| Crystal | Symmetry | System | measured | Method | Result |
|---|---|---|---|---|---|
| CaZnSSe | No. 160 | - | - | DFT (PBEsol) | formation energy -1.2 eV per atom |
| 2H-ScCuO2 | - | - | volume = 12.78 Å³/atom (200 K, diffraction) | MACE-MPA-0 (machine-learned potential) | volume 13 Å³ per atom |
| C | Ia-3 | - | C (diamond): smallest direct gap = 7.3 eV (E0' transition) | WC | calculated smallest direct gap 2.464 eV |
| BaH4O2Br2 | No. 12 | on the lattice of SrH4O2Br2 | - | DD-RSH-CAM | calculated band gap 8.4 eV |